{"formula": "orthorhombic CsPbI2Br", "sg": "Pnma", "xc": "vdW-DF3-opt2", "mean atomic volume [Å³ per atom]": 44, "expt.": "CsPbI2Br (P21/m): volume 48.16 Å³/atom (295 K, diffraction)"}